DFT results

Within GGA-PBEsol, AlB2-type MgB2 (P6/mmm) (remark: doubtful: it includes the strain energy of another functional's geometry) is found to have a formation energy of -0.14 eV per atom. As measured, MgB2 (P6/mmm) has a formation enthalpy of -51.5 kJ/mol (calorimetry). Within SCAN, GaBP2 (P3m1) (remark: doubtful: it includes the strain energy of another functional's geometry) is found to have a formation energy of -0.16 eV per atom. Cs2Ag2I3Cl3 (Fmm2) was studied in DFT-LDA (remark: doubtful: it includes the strain energy of another functional's geometry), where its formation energy equals -1.11 eV per atom. NbVSn2O8 (Immm) was studied in r²SCAN, where its formation energy equals -2.37 eV per atom. Within LAK, Pb2TiVO6 (P4/mmm) (remark: doubtful: it includes the strain energy of another functional's geometry) is found to have a formation energy of -2.35 eV per atom. auricupride (AuCu3) was studied in GGA-PBEsol, where its formation energy equals -0.04 eV per atom. Experimentally, AuCu3 (Pm-3m) has a formation enthalpy of -28.45 kJ/mol (quoted from Orr). Within PW91, Sc5InN6 (C2/m) (remark: doubtful: it includes the strain energy of another functional's geometry) is found to have a formation energy of -1.58 eV per atom. Within r²SCAN, TaW (Pm-3m) (remark: doubtful: it includes the strain energy of another functional's geometry) is found to have a formation energy of -0.09 eV per atom. AlGaB10N10As2 (P1) was studied in DFT-LDA (remark: doubtful: it includes the strain energy of another functional's geometry), where its formation energy equals -1.08 eV per atom. Within MACE-MPA-0+D3(BJ) (machine-learned potential), a two-dimensional structure of ordered Sb2S1.5Te1.5 (Cm) (1 ML) is found to have a formation energy of -0.13 eV per atom. Nb2SiN (Amm2) was studied in GGA-PBE, where its formation energy equals -0.47 eV per atom. Within MACE-MPA-0 (machine-learned potential), TiCu (P-6m2) is found to have a formation energy of 0.11 eV per atom. Measurements on TiCu (P4/nmm) find a formation enthalpy of -22.2 kJ/mol (powder, calorimetry). Within PET-MAD-S 1.6 (machine-learned potential), In3BN4 (P-43m) is found to have a formation energy of -0.10 eV per atom. Ta2NbC3 (R32) was studied in GGA-PBEsol, where its formation energy equals -0.24 eV per atom. NbRh (P4/mmm) was studied in r²SCAN, where its formation energy equals -0.46 eV per atom. A sheet of WMoSO3 was studied in TPSS (remark: doubtful: it includes the strain energy of another functional's geometry), where its formation energy equals -1.62 eV per atom. Within LAK, wurtzite GaSb (remark: doubtful: it includes the strain energy of another functional's geometry) is found to have a formation energy of -0.26 eV per atom. Measurements on GaSb (F-43m) find a formation enthalpy of -41.9 kJ/mol. MoGeSi (C2/m) was studied in MACE-MPA-0 (machine-learned potential), where its formation energy equals -0.31 eV per atom. YSc4N5 (C2/m) was studied in MACE-MPA-0 (machine-learned potential), where its formation energy equals -1.88 eV per atom. Cd4Hg2SeSTe4 (C2) was studied in rev-vdW-DF2, where its formation energy equals -0.41 eV per atom. Within vdW-DF-C09, FeTi2S4 (C2/m) (remark: doubtful: it includes the strain energy of another functional's geometry) is found to have a formation energy of -1.42 eV per atom. Within GGA-PBEsol, In3AlAs4 (Pm) is found to have a formation energy of -0.24 eV per atom. Within PET-MAD-S 1.6 (machine-learned potential), InGaAl2Sb4 (Cm) is found to have a formation energy of -0.23 eV per atom. Within r²SCAN, YScN2 (C2/m) is found to have a formation energy of -2.05 eV per atom.